MgZnSe2 (R3m) | HSE06@PBE | computed minimum direct band gap: 2.635 eV
silicon dioxide, (001)-oriented film, ≈9 Å thick, O → S substitution at the outermost O sites | LDA | computed minimum direct band gap: 2.806 eV
monoclinic Zn2Sn2GeO8 (C2/m) | PBEsol | computed minimum direct band gap: 1.854 eV
quartz-type germanium oxide(0001) slab, film thickness 9.6 Å | HSE06@PBE | computed minimum direct band gap: 5.329 eV; vs observed: bulk GeO2 (hexagonal, quartz type, P3121): band gap 6.6 eV
rhombohedral magnesium tin nitride(11-20) slab (R3m), film thickness 5.1 Å | HSE06 | computed minimum direct band gap: 1.173 eV; vs observed: bulk MgSnN2 (alloy, Fm-3m): band gap 2.3 eV
orthorhombic InGaS2Te (Imm2) | HSE06 | computed minimum direct band gap: 2.696 eV
rhombohedral ordered AlP0.75Sb0.25(11-20) slab (R3m), film thickness 8.0 Å | r2SCAN | computed minimum direct band gap: 1.408 eV
monoclinic LiSbSe2(0 1 0) slab (P21/m), film thickness 8.6 Å | HSE06@PBE | computed minimum direct band gap: 0.964 eV